## Au$_2$InGa$_2$ (P6$_3$/mmc), +3% uniaxial strain along [0001]
r2SCAN meta-GGA results
lattice constant a: 4.179 angstrom
c lattice constant: 13.48 angstrom
crystallographic density D$_x$: 10.56 g/cm³
mean NN distance: 2.671 angstrom
shortest Au–X distance (X in the first shell): 2.626 angstrom
maximum distance from Au to its first-shell neighbors: 3.033 angstrom
observed: unstrained Au2InGa2 (P63/mmc): a = 4.21, c = 12.986 Å (single crystal, 293 K, single-crystal X-ray diffraction)